DFT results

With r2SCAN, we obtain for I_S× (site 1 of 2) in ZrS₂I₂ (space group C2/m, #12) (30-atom cell, from the pure elements) (remark: doubtful: it includes the strain energy of another functional's geometry) a defect formation energy of 1.01 eV.

Calculations on Sr_Gd in pyrochlore Gd₂Ti₂O₇ (1 in 8) with PBEsol yield a ΔE_sub of 3.55 eV.

Calculations on a neutral Y vacancy in YFeSi (space group P4/nmm) (24-atom cell) with vdW-DF3-opt1 yield a DOS within ~0.4 eV of EF of 0.912 states/eV per atom.

Calculations on Pt₂I₃Br₂Cl (space group P1, #1) with B1WC yield a theoretical band gap of 1.16 eV.

Calculations on Co_Pt (site 4 of 4) in ScFe₂Pt₉ (space group P4/mmm, #123) (11.1% Co) with r2SCAN (remark: not the ground state) yield a cell length a of 3.886 Å, a c lattice constant of 11.74 Å, an average distance from the dopant site to its 12 nearest neighbors of 2.737 Å and a per-atom volume change ΔV/V0 of -1.937 %.

With r2SCAN+SOC, we obtain for MgTiIrAl (space group F4̄3m, #216) an average volume per atom of 15.0 Å3/atom.

With PBEsol, we obtain for a (100) slab of CsVSe₂ (space group C2/c, #15) (10.5 Å film) a surface formation energy of 0.21 J/m^2.

With MACE-MPA-0 (machine-learned potential), we obtain for Co₂ZnGe (space group P4/mmm, #123) an average volume per atom of 11.9 Å3/atom.

With LDA, we obtain for Sn_Ga (site 1 of 2) in Sc₃GaO₆ (space group R3̄, #148) (1 in 4) (remark: doubtful: it includes the strain energy of another functional's geometry) a ΔE_sub of 3.65 eV.

Calculations on Sn substituting for Ni in Ti2Ni (space group Fd-3m) (1 in 8) with MS1 yield a DOS within ~0.4 eV of EF of 1.155 states/eV per atom.

With rMS-RPBEl, we obtain for Nb2W2S5Se3 (space group P1) a DOS within ~0.4 eV of EF of 0.373 states/eV per atom.

With HSE06, we obtain for Si_P in Li₂SrAg₂P₂ (space group R3̄m, #166) (1 in 8) (remark: doubtful: it includes the strain energy of another functional's geometry) a ΔE_sub of 1.67 eV.

Calculations on Pb₄Sn₂S₂Te₃Se (space group Amm2, #38) with PBEsol (remark: doubtful: the cell and its end members may not have kept one structure) yield an energy of mixing ΔE_mix (reference states: Pb₂SnSSe₂ and Pb₂SnSTe₂, both in space group I4/mmm) of 10.05 meV atom⁻¹.

Calculations on Sc₇Ge₂Te₂ (space group Imm2, #44) with r2SCAN yield an average volume per atom of 22.4 Å3/atom.

With HSE06, we obtain for V_Pb× (site 1 of 2) in Pb₂CdSnTe₄ (space group R3m, #160) (32-atom cell) a theoretical widest DOS gap near the Fermi level EF of 0.581 eV and a theoretical occupied-unoccupied gap of 0.171 eV.

Calculations on alamosite (PbSiO₃) with r2SCAN yield a cell length a of 11.25 Å, a b-axis lattice constant of 7.061 Å and a c lattice constant of 13.02 Å. Measurements on it find a = 11.195, b = 7.037 Å (single crystal, single-crystal X-ray diffraction, on the paper's own axes).

Calculations on Ag₂Au₂Sn (space group Cm, #8) with PBEsol yield a polycrystalline shear wave velocity of 1.349 km/s and a Debye temperature from elastic constants of 173.8 K.

Calculations on a (110) slab of Al₂SiTe (space group I4̄2d, #122) (14.7 Å film) with r2SCAN yield a theoretical band gap of 0.75 eV.

Calculations on Se_I (5-fold site) in Cs₃LaI₆ (space group P4₂/m, #84) (1 in 24) with r2SCAN+D4 (remark: doubtful: it includes the strain energy of another functional's geometry) yield a ΔE_sub of 2.26 eV.

With PBEsol, we obtain for Sr8Te3SeH8 (space group C2/m) (remark: doubtful: it relaxed to a cell whose proportions differ from the given one's by over 8%) an average volume per atom of 21.2 Å3/atom.

With HSE06, we obtain for the (110) surface of CaAuZn3 (space group Cmcm) (15.3 Å film) a theoretical band gap of 0.00 eV.

With r2SCAN, we obtain for a (111) slab of VRu₃ (space group Pm3̄m, #221) (6.5 Å film) an avg. NN distance rNN of 2.585 Å, a slab thickness d between the centres of the outermost atoms of 4.241 Å and a shortest interatomic distance of 2.535 Å.

Calculations on Zn_Cu (site 1 of 2) in TiCu₂ (space group P6₃/mmc, #194) (1 in 24) with r2SCAN yield a DOS within ~0.4 eV of EF of 0.739 states/eV per atom, a spin polarisation near the Fermi level of 17.12 %, a net spin magnetisation per cell of 20.37 Bohr magnetons and a maximum local spin moment of 1.280 Bohr magnetons.

Calculations on a sheet of La2GeI2 (space group P-3m1) (1 layer) with PBEsol+D3 yield an electron affinity (EA) of 4.52 eV.